DFT results

At the PET-MAD-S 1.6 (machine-learned potential) level, Ba2Cu2AsSbF2 (#99) (-1.2% (001) biaxial strain) shows a V/N of 21.6 A^3/atom. According to r2SCAN+rVV10, hexagonal close-packed argon (under 2 GPa) has a V/N of 28.0 A^3/atom. At the PET-OMat-S (machine-learned potential) level, NiCo2Sn2 (#51) shows a V/N of 15.2 A^3/atom. According to PET-MAD-S 1.6 (machine-learned potential), V2Sn (#139) (+1.5% (001) biaxial strain) has a V/N of 16.0 A^3/atom. According to DFT-PBEsol, Y2Pt4PbGa (#149) has a V/N of 19.4 A^3/atom. At the optB88-vdW level, Ti5Fe4Rh (#123) shows a V/N of 13.3 A^3/atom. When unstrained In6WO12 (R-3) is measured, the volume is 12.19 Å³/atom (diffraction). At the DFT-PBEsol level, In6WO12 (#148) (+0.8% (10-10) biaxial strain) shows a V/N of 12.5 A^3/atom. According to DFT-PBEsol, Y3PSb2 (#164) (-0.75% (0001) biaxial strain) has a V/N of 26.0 A^3/atom. Experimentally, unstrained Li2SrNb2O7 (I4/mmm) has a volume of 11.76 Å³/atom (diffraction). At the DFT-PBEsol level, Li2SrNb2O7 (I4/mmm) (+0.5% biaxial strain in the (001) plane) shows a V/N of 11.7 A^3/atom. According to DFT (r2SCAN), Pt4CuZn3 (#139) has a V/N of 14.0 A^3/atom. At the optPBE-vdW level, La4Ga3Sn (#25) shows a V/N of 29.5 A^3/atom. At the DFT (r2SCAN) level, NpP (neptunium phosphide) (#221) shows a V/N of 20.9 A^3/atom.